{"formula": "Mg8Bi", "sg": "#139", "case": "(1 0 0) face, 19.4 Å thick film", "xc": "DFT (PBEsol)", "workfunction [eV]": 3.47}
{"formula": "NiTaO4", "sg": "#109", "xc": "PBEsol+U", "largest local magnetic moment (spin contribution) [μB]": 1.123}
{"formula": "BaPdI4O12", "sg": "#1", "case": "tin incorporated on the iodine sublattice (Sn_{I}) (site 3 of 4), doped with 12.5% tin", "xc": "DFT (PBEsol)", "lattice parameter a [Å]": 5.692, "b-axis length [Å]": 7.396, "unit-cell edge length c [Å]": 7.739, "avg. dopant–NN distance (3 neighbors) [Å]": 2.012, "volumetric strain based on volume per atom [%]": -2.595}
{"formula": "Ta3W3Mo", "sg": "#160", "case": "(11-20) face, 6.8 Å thick film", "xc": "HSE06 hybrid DFT", "remark": "doubtful: it includes the strain energy of another functional's geometry", "surface energy per unit area [J m⁻²]": 3.30}
{"formula": "BaLiCuAs2", "sg": "P4/nmm", "xc": "r2SCAN meta-GGA", "average volume per atom [Å³/atom]": 20.9}
{"formula": "PbSbO2I", "case": "(110) thin film, ~11 Å thick, indexed on the ordered crystal's axes, outermost I replaced by Cl", "xc": "HSE06 hybrid DFT", "electron affinity [eV]": 2.95}
{"formula": "PdNi3Se6", "sg": "#146", "case": "neutral nickel vacancy (V_{Ni}) (site 2 of 3), supercell size: 30 atoms, reference: pure elements", "xc": "r2SCAN meta-GGA", "formation enthalpy [eV]": 1.48}
{"formula": "Ti2TaNbC4", "sg": "Pmmm", "case": "neutral Ta-on-Ti antisite, 32-atom cell", "xc": "r2SCAN meta-GGA", "near-Fermi-level density of states (DOS, window half-width ≈ 0.4 eV) [states/eV per atom]": 0.274}
{"formula": "ordered Ta0.5Nb0.5Mo", "sg": "#123", "case": "(1 1 0) face, 6.8 Å thick film", "xc": "HSEsol+SOC", "remark": "doubtful: it includes the strain energy of another functional's geometry", "surface energy per unit area [J m⁻²]": 3.27}
{"formula": "FrCsKNbO4", "sg": "#82", "xc": "vdW-DF-cx", "conduction-band effective mass [mₑ]": 0.48}
{"formula": "Hg5Zn3Te8", "sg": "P1", "case": "neutral Te vacancy (site 4 of 8), 32-atom cell", "xc": "r2SCAN meta-GGA", "average outward displacement of the defect's nearest neighbors [Å]": -0.295, "maximum atomic displacement in the host lattice [Å]": 2.463}
{"formula": "IrCo4", "sg": "#87", "xc": "SCAN+rVV10", "near-Fermi-level density of states (DOS, window half-width ≈ 0.2 eV) [states/eV per atom]": 0.646, "spin polarization near the Fermi level [%]": -38.87, "largest local magnetic moment (spin contribution) [μB]": 1.963}
{"formula": "Al5P2Sb3", "sg": "Imm2", "xc": "DFT-LDA", "hole effective mass (harmonic mean over directions) [mₑ]": 0.317}
{"formula": "HfPtSe2Te2", "sg": "#8", "xc": "PET-OMat-S (machine-learned potential)", "remark": "doubtful: it includes the strain energy of another functional's geometry", "formation enthalpy [eV atom⁻¹]": -0.71}
{"formula": "PdNiCuIn2", "sg": "#156", "xc": "r2SCAN meta-GGA", "lattice parameter a [Å]": 4.314, "unit-cell edge length c [Å]": 5.232}
{"formula": "ordered In0.125Ga0.875Se0.75S0.25", "sg": "#156", "case": "cadmium incorporated on the indium sublattice (Cd_{In}), 1 of 4 replaced", "xc": "r²SCAN+D3(BJ)", "lattice parameter a [Å]": 3.741, "unit-cell edge length c [Å]": 31.92, "avg. dopant–NN distance (4 neighbors) [Å]": 2.603, "volumetric strain based on volume per atom [%]": -0.728}
{"formula": "Tl2MnCl2Br4", "sg": "#139", "xc": "HSE06 hybrid DFT", "conduction-band effective mass [mₑ]": 0.54}
{"formula": "Mn5Fe7Co2Ge2", "sg": "#6", "xc": "r2SCAN meta-GGA", "average distance between Fe and its 8 nearest neighbours [Å]": 2.502, "average distance between Mn and its 8 nearest neighbours [Å]": 2.505}
{"formula": "AgAl", "sg": "#59", "case": "(0 0 1) face, 18.9 Å thick film", "xc": "r2SCAN meta-GGA", "surface energy per unit area [J m⁻²]": 1.47}
{"formula": "BeLa3CrS7", "sg": "#173", "case": "neutral sulfur vacancy (V_{S}) (site 2 of 3), 24-atom supercell", "xc": "HSE06 hybrid DFT", "remark": "not the ground state", "maximum atomic displacement in the host lattice [Å]": 0.289}
{"formula": "ordered Cd0.25Zn0.75O", "sg": "#6", "xc": "GW (G0W0@r²SCAN)", "computed largest Eg near the Fermi energy [eV]": 1.524, "computed energy gap between occupied and unoccupied states [eV]": 1.524, "experiment": "Cd0.25Zn0.75O (alloy, P63mc): band gap 2.46 eV (film, near-band-edge luminescence)"}
{"formula": "NbV2C", "sg": "#63", "xc": "optB88-vdW", "near-Fermi-level density of states (DOS, window half-width ≈ 0.2 eV) [states/eV per atom]": 0.524}
{"formula": "Au2AgIn2Sn", "sg": "#115", "case": "palladium incorporated on the tin sublattice (Pd_{Sn}), 1 of 4 replaced", "xc": "vdW-DF2", "remark": "doubtful: it includes the strain energy of another functional's geometry", "substitution energy E_sub [eV]": -0.11}
{"formula": "PuCu2Si2", "sg": "#139", "case": "(1 0 0) face, 5.9 Å thick film", "xc": "PET-OMat-S (machine-learned potential)", "remark": "not the ground state", "surface energy per unit area [J m⁻²]": 1.53}